Within GGA-PBE, AsGaInSb (Pmm2) is found to have a formation energy of -0.17 eV/atom.

Within GGA-PBE, MnB4 (Immm) (spins ferromagnetic) is found to have a calculated energy gap of 0.00 eV.

Within GGA-PBE, TaNbC (P3m1) (-1.5% biaxial strain in the (11-20) plane) is found to have a density of states at the Fermi energy of 0.263 states/eV per atom, a strain energy per atom of 10.21 meV/atom and a mean biaxial stress (tension positive) of -7.778 GPa.

Within PET-OMAD-S (machine-learned potential), HfO8Ti3 (Immm) (+1.5% [010] uniaxial strain, lateral dimensions fixed) is found to have a strain energy per atom of 3.154 meV/atom and a uniaxial stress (tension positive) of 6.145 GPa.

B2SiTi3 (P63/mmc) (biaxial ε_∥ = +1.6%, (0001) plane) was studied in r²SCAN, where its near-Fermi-level density of states (DOS, window half-width ≈ 0.4 eV) equals 0.556 states/eV per atom.

AlAsB3N3 (P3m1) (at 1 GPa) was studied in GFN1-xTB (tight binding), where its near-Fermi-level density of states (DOS, window half-width ≈ 0.2 eV) equals 0.267 states/eV per atom.

Within TPSS, cubic perovskite CdCsF3 (biaxial ε_∥ = +1%, (001) plane) is found to have a calculated smallest direct gap of 4.711 eV.

Within r²SCAN, GeMoSi (Fdd2) is found to have a near-Fermi-level density of states (DOS, window half-width ≈ 0.2 eV) of 0.236 states/eV per atom.

Within PBEsol+D3(BJ), AsNaSe2 (R-3m) is found to have a formation energy of -0.54 eV/atom.

Within GGA-PBEsol, AsPRu2Sc2 (P-6) is found to have a cell volume per atom of 15.3 Å3/atom.

Within PET-OMat-S+D3(BJ) (machine-learned potential), AsNb2O10Ta (P-4) is found to have an elastic modulus C44 of 40.42 GPa.

Mg5S3SeTe (Imm2) was studied in GGA-PBEsol, where its calculated energy gap equals 1.70 eV.

Cd2SSe (P4/mmm) (+2% biaxial strain parallel to (001), zero out-of-plane strain) was studied in GGA-PBEsol, where its mean distance to the closest neighbouring atom equals 2.765 Å, its shortest Cd–neighbor distance in the first coordination shell equals 2.765 Å and its longest Cd bond length in the first coordination shell equals 2.817 Å.

Experimentally, CeRuPO (P4/nmm) has a net moment of 0.107 μB/atom (the saturation moment along c, smaller than in the basal plane, at 2 K, by magnetisation measurements, on a single crystal). CeRuPO (P4/nmm) (at 10 GPa) was studied in GGA-PBEsol, where its magnetic moment per atom equals 0.06 μ_B/atom.

YRh3C (Pm-3m) (+1.5% uniaxial strain along [111]) was studied in PBE0, where its calculated energy gap equals 0.00 eV.

Within DFT-LDA, SeTeZn2 (P3m1) (biaxial ε_∥ = -0.75%, (11-20) plane) is found to have a frequency of the lowest Γ-point optical mode (negative values denote imaginary frequencies) of 42.32 cm⁻¹.